(11-20)-oriented ordered CdSe₀.₅Te₀.₅ surface in P3m1, #156, 8.9 Å thick | HSE06@PBE | computed VBM–CBM gap: 2.23 eV
RuCo3Si8 in Cmmm | revPBE (remark: doubtful: it includes the strain energy of another functional's geometry) | ΔEf: -0.31 eV atom⁻¹
(110)-oriented sodium nitrite surface in Imm2, #44, 6.1 Å thick | DFT-r2SCAN | ⟨dNN⟩: 1.539 Å | vertical distance between the film's topmost and bottommost nuclei: 3.944 Å | shortest interatomic contact: 1.256 Å
defect chalcopyrite zinc gallium telluride | PBE0@PBE | computed largest eigenvalue gap in the neighborhood of the Fermi level: 2.482 eV | computed energy gap between occupied and unoccupied states: 2.482 eV [observed: band gap 1.35 eV (defect chalcopyrite, 298 K)]
ordered Sn₀.₅Si₀.₃₇₅Ge₀.₁₂₅ in Cm, #8 | DFT-HSE06 | computed VBM–CBM gap: 0.23 eV
(100)-oriented Ge₂Si surface in Pmn2₁, #31, H-passivated thin film, t = 7.8 Å | DFT (LDA) | centre-to-centre vertical distance between the film's highest and lowest atoms other than hydrogen: 5.895 Å | smallest separation between two non-hydrogen atoms: 2.371 Å
D03 Mg₃La | DFT-PBEsol | atomic volume: 25.6 A^3/atom [observed: volume 26.16 Å³/atom (diffraction)]
rock-salt TiC in Fm-3m, (110) surface, 6.1 Å film | vdW-DF | computed VBM–CBM gap: 0.00 eV
HfTi3N4 in R-3m, neutral Hf vacancy, 32-atom cell | DFT-PBE | average nearest-neighbor outward relaxation at the defect site: 0.059 Å | largest displacement of a host atom: 0.085 Å
SnGe₂ in Cm, #8 | DFT (LDA) | computed VBM–CBM gap: 0.00 eV
ZnIn2 in I4/mcm, (101) surface, 6.3 Å film | DFT-PBEsol | density of states within about 0.2 eV of the Fermi energy: 0.519 states/eV per atom
ordered ZnS₀.₅Se₀.₅ in R3m, #160, point defect Ga_Zn (next to 3 S and 1 Se), 1 in every 14 substituted | DFT-PBEsol | cell parameter a: 3.917 Å | lattice parameter c: 19.08 Å | average distance from the impurity site to the 4 nearest atoms: 2.510 Å | relative change in volume per atom: 1.694 %
Sc₂BC₂, (110) thin film, ca. 9 Å thick, outermost scandium exchanged for lithium | DFT-PBEsol | work function φ: 4.81 eV
PtNiGeSi in Pmc2₁, #26 | MACE-MPA-0 (machine-learned potential) | ΔEf: -0.45 eV atom⁻¹
SnMgTiTe₄, point defect Bi_Sn in a sheet, 1 in every 4 substituted | DFT-r2SCAN (remark: doubtful: it includes the strain energy of another functional's geometry) | substitution energy: 0.37 eV
WMo₂S₃Se₃ in Cm, #8, 2D slab, number of layers: 2 | rev-vdW-DF2 (remark: doubtful) | VBM depth below vacuum: 5.47 eV